{"compound": "hexagonal Y2O2S", "space_group": "P-3m1", "method": "PBEsol", "mean atomic volume [Å3/atom]": 16.0}
{"compound": "monoclinic MnFePd3Co3", "space_group": "P2/m", "method": "PBEsol", "mean atomic volume [Å3/atom]": 12.5}
{"compound": "Mg3Al2N4", "space_group": "C2/c", "method": "PET-MAD-S 1.6 (machine-learned potential)", "mean atomic volume [Å3/atom]": 10.9}
{"compound": "diamond (carbon)", "system": "at 3 GPa", "method": "PET-MAD-S 1.6 (machine-learned potential)", "mean atomic volume [Å3/atom]": 5.6, "experimental value": "C (Fd-3m) at ambient pressure: volume = 5.67 Å³/atom (293 K, diffraction)"}
{"compound": "Ni2In-type calcium dihydride", "method": "PBE", "mean atomic volume [Å3/atom]": 11.2, "experimental value": "CaH2 (Pnma): volume = 11.98 Å³/atom (diffraction)"}
{"compound": "half-Heusler MgAuSn", "method": "PBE", "mean atomic volume [Å3/atom]": 22.9, "experimental value": "volume = 21.95 Å³/atom (diffraction)"}
{"compound": "trigonal Sn5Ge11", "space_group": "P3m1", "method": "GFN1-xTB (tight binding)", "mean atomic volume [Å3/atom]": 26.7}
{"compound": "monoclinic MgCdZn2Te4", "space_group": "Cm", "system": "+1.5% biaxial strain in the (001) plane", "method": "PET-OMAD-S (machine-learned potential)", "mean atomic volume [Å3/atom]": 31.2}
{"compound": "monoclinic PdSeS", "space_group": "P2_1/c", "system": "-1% uniaxial strain along [001]", "method": "r2SCAN+rVV10", "mean atomic volume [Å3/atom]": 20.4}
{"compound": "monoclinic Sr5NiCr4O14", "space_group": "C2/m", "method": "PBE+U", "mean atomic volume [Å3/atom]": 13.5}
{"compound": "tetragonal strontium titanium trioxide", "space_group": "P4/mbm", "method": "rigid-ion Morse (force field)", "mean atomic volume [Å3/atom]": 12.1, "experimental value": "SrTiO3 (Pm-3m): volume = 11.91 Å³/atom (diffraction)"}
{"compound": "trigonal TeSe", "space_group": "P3_221", "system": "-1.6% biaxial strain in the (0001) plane", "method": "LDA", "mean atomic volume [Å3/atom]": 26.9}
{"compound": "tetragonal KLaSn2S6", "space_group": "P4/mmm", "method": "PET-OMAD-S (machine-learned potential)", "mean atomic volume [Å3/atom]": 24.7}
{"compound": "trigonal Pb3Zn3STe5", "space_group": "P3m1", "method": "PBEsol", "mean atomic volume [Å3/atom]": 33.7}
{"compound": "tetragonal Ge2STe", "space_group": "P4/mmm", "method": "PBE", "mean atomic volume [Å3/atom]": 24.0}
{"compound": "orthorhombic RhPtO4", "space_group": "Cmmm", "system": "+0.75% uniaxial strain along [010]", "method": "PBEsol", "mean atomic volume [Å3/atom]": 10.6}
{"compound": "rhombohedral CdZnTe2", "space_group": "R-3m", "method": "PET-OMAD-S (machine-learned potential)", "mean atomic volume [Å3/atom]": 24.7}
{"compound": "4H-SiC", "space_group": "P63mc", "method": "PBEsol+D3(BJ)", "mean atomic volume [Å3/atom]": 10.2, "experimental value": "SiC (R3m): volume = 10.34 Å³/atom (diffraction)"}
{"compound": "orthorhombic yttrium monoaluminate", "space_group": "Imma", "system": "+1% biaxial strain in the (001) plane", "method": "PBEsol", "mean atomic volume [Å3/atom]": 10.2, "experimental value": "unstrained YAlO3 (P63/mmc): volume = 12.34 Å³/atom (diffraction)"}
{"compound": "trigonal Al3NP2", "space_group": "P3m1", "method": "r²SCAN", "mean atomic volume [Å3/atom]": 16.8}
{"compound": "hexagonal RuIr", "space_group": "P-6m2", "method": "PBE", "mean atomic volume [Å3/atom]": 14.1}
{"compound": "spinel ZnCr2Se4", "method": "SCAN", "mean atomic volume [Å3/atom]": 20.7}
{"compound": "rhombohedral Hf2Ta3C5", "space_group": "R-3m", "system": "-0.5% uniaxial strain along [1-100]", "method": "PET-OMat-S (machine-learned potential)", "mean atomic volume [Å3/atom]": 11.7}
{"compound": "rhombohedral ScGa2AlO6", "space_group": "R3", "method": "PBE", "mean atomic volume [Å3/atom]": 10.2}